Computed values

| compound | space group | case | measured | method | remark | result |
|---|---|---|---|---|---|---|
| Cd9Au4 | I4/mmm, #139 | - | - | r2SCAN, harmonic | - | highest Γ-point phonon frequency without LO-TO splitting (r2SCAN) 154 cm⁻¹; wavenumber of the largest imaginary mode at the r²SCAN level (written as negative, 0 if absent) -17 cm⁻¹; r2SCAN-calculated lowest optical vibrational frequency at Γ (minus sign for imaginary modes) 34 cm⁻¹; highest phonon frequency calculated with r2SCAN 168 cm⁻¹; lowest phonon frequency at cell-doubling wave vectors from r2SCAN (negative values denote imaginary modes) -17 cm⁻¹ |
| GaCuTeSe | I212121, #24 | - | GaCuTeSe (I-42d): band gap = 1.4 eV (film, optical transmittance and reflectance) | DFT-HSE06 | - | calculated band gap 1.18 eV |
| VMg4O5 | C2/m, #12 | - | - | DFT-HSE06 | - | calculated band gap 3.35 eV |
| orthorhombic InS | Pnnm, #58 | - | - | r2SCAN+U+rVV10 with the gap of HSE06, with independent particles | - | extinction coefficient κ of the film at a wavelength of 193 nm 1.96; Re(ñ) of the film at 193 nm 1.91 |
| Mn4Zr3Ge4 | Immm, #71 | - | - | r2SCAN, from the optical spectrum | - | Drude plasma frequency 1.78 eV |
| In4HgTe3 | P-43m, #215 | - | - | HSEsol | - | calculated band gap 0.00 eV |
| B27-TiB | - | - | - | DFT-r2SCAN | - | 1/α at 30.4 nm (TDDFT) 10.0 nm; 1/α at 58.4 nm (TDDFT) 12.4 nm; TDDFT reflectance at 30.4 nm 1.46 %; TDDFT reflectance at 58.4 nm 24.1 % |
| SnZnCu2Te2Se2 | P1, #1 | (01-1) surface | - | r2SCAN+rVV10 | may be polar | E_surf 0.52 J/m^2 |
| CrTa2 | I4/mmm, #139 | (001) surface | - | r2SCAN+rVV10 | - | WF 4.28 eV |
| MnVO4 | C2/c | - | - | r2SCAN+U | - | ρ_calc 3.86 g/cm^3; ΔE vs. competing phases 0 meV atom⁻¹ |
| SnBaS2 | P21/c, #14 | - | volume = 28.57 Å³/atom (diffraction) | r2SCAN+rVV10 | - | volume 28.8 A^3/atom |
| InGeTe3 | R-3, #148 | temperature: 900, bands: hse06, carriers: electrons, doping: 19 | - | AMSET without the carriers' screening of phonons (r2SCAN's bands fitted to HSE06's, with spin-orbit coupling) | - | Fröhlich scattering fraction for electrons in the impurity-free crystal at 900 K 86 %; polar optical phonon scattering rate of electrons in the pure crystal at 900 K 133.0 per ps; AMSET thermopower at n = 10¹⁹ cm⁻³ and T = 900 K -428 μV/K |
| MgHgZn2Se4 | I-4 | - | - | DFT-r2SCAN | - | net magnetization 0.00 μB per atom |
| GaIn3Te4 | I-42m, #121 | (310) surface | - | r2SCAN+rVV10 | - | E_surf 0.30 J/m^2 |
| GaZnPS | R3m, #160 | - | - | the Bethe-Salpeter equation for an X-ray absorption spectrum (on r2SCAN's bands) | - | BSE absorption cross-section at the first S K-edge peak 0.31 Mb |
| GaAuZr | P-6m2, #187 | - | - | DFT-r2SCAN | - | enthalpy of formation -0.68 eV/atom |
| BiHoS3 | Pnma, #62 | - | - | DFT-HSE06 | 4f levels left out | calculated minimum direct band gap 2.33 eV |
| defect chalcopyrite Al2CdTe4 | - | - | - | HSEsol | - | net magnetization 0.00 μB per atom |
| Hf4C3 | C2/c | - | - | DFT-r2SCAN | - | volume 14.3 A^3/atom |
| In4IrSr | Pmma, #51 | - | - | DFT-r2SCAN | - | ω_p,mid/ω_p,max (principal values) 0.73; flat-surface absorptance averaged over the solar spectrum 43 %; light transmittance τ_v of a layer of thickness 10 nm under daylight illumination 15 %; negative of the ratio of the real to the imaginary part of the permittivity at 300 nm 0.375; optical reflectivity at a wavelength of 300 nm 50 %; absolute reflectance anisotropy between polarizations at 300 nm 10 points |
| Zn3NiTi | P4/nmm, #129 | - | - | DFT-r2SCAN | - | ω_p,mid/ω_p,max (principal values) 1; flat-surface absorptance averaged over the solar spectrum 41 %; light transmittance τ_v of a layer of thickness 200 nm under daylight illumination 0.00 %; negative of the ratio of the real to the imaginary part of the permittivity at 555 nm 0.00; optical reflectivity at a wavelength of 555 nm 52 %; absolute reflectance anisotropy between polarizations at 555 nm 7 points |
| Hg4BeSe5 | I-4 | (210) surface | - | r2SCAN+rVV10 | - | E_surf 0.36 J/m^2 |
| IrN2 | P21/c | - | - | DFT-HSE06 | - | calculated minimum direct band gap 1.75 eV; calculated band-gap energy (incl. SOC) 1.10 eV |
| Zn10Fe3 | Fmm2, #42 | - | - | DFT-r2SCAN | - | volume 13.6 A^3/atom |